Simulation summary

Formula; Space group; Theory; Calculated E_g [eV]; experiment
ZrUY2N5H; P1; r²SCAN; 0.00; -
MgBeSiC2; P3m1; r²SCAN; 1.69; -
Mg2CdBe2Te5 (magnesium cadmium beryllium telluride); P21; an optimally tuned hybrid with spin-orbit coupling; 3.42; -
NbLiO2F2; P21/c; HSE06; 5.12; -
MgZn5Ti12O30 (magnesium zinc titanium oxide); Pm; HSE06; 4.32; -
AgBi2Te4 (silver bismuth telluride); P-3m1; r2SCAN+rVV10; 0.00; -
K2AgSb (potassium silver antimonide); Cmcm; DD-r2SCANH with spin-orbit coupling; 2.06; -
NaAlSe2; Pna21; HSE06; 3.79; -
LuUO4 (lutetium uranium oxide); P4/mmm; HSE06; 2.51; -
Cu2MoTe4; I-42m; HSE06; 0.80; -
MgHfZr4N6; Cmmm; r²SCAN; 0.00; -
BeCu2GeSe4; I-4; HSE06; 1.38; -
ZnBe2S3 (zinc beryllium sulfide); Fdd2; HSE06; 4.09; -
La4Pd2ThTe8 (lanthanum palladium thorium telluride); Pm; HSE06; 0.52; -
skippenite (Bi2TeSe2); R-3m; HSE06 with spin-orbit coupling; 0.18; Bi2TeSe2 (alloy, R-3m): band gap = 0.25 eV (ARPES at 10-80 K)
ordered Hf0.25Ti0.75O2; Cm; HSE06; 4.46; -
NaIn3Se3 (sodium indium selenide); Pnnm; HSE06; 1.32; -
TaHf3KC3S2; R3m; r²SCAN; 0.00; -
Cs6In5AlF18 (cesium indium aluminum fluoride); P-3m1; r2SCAN+rVV10; 3.24; -
ZnCuAgSiTe4; Pc; HSE06; 1.74; -
CdGeS2O8; C2/m; HSE06; 4.86; -
TaVO4 (tantalum vanadium oxide); P-421m; HSE06; 2.82; -
delafossite CuScO2; R-3m; HSE06; 3.60; optical gap = 3.88 eV (3-layer polytype, powder, UV-vis absorption spectra)
WPd2Ag; P63/mmc; r²SCAN; 0.00; -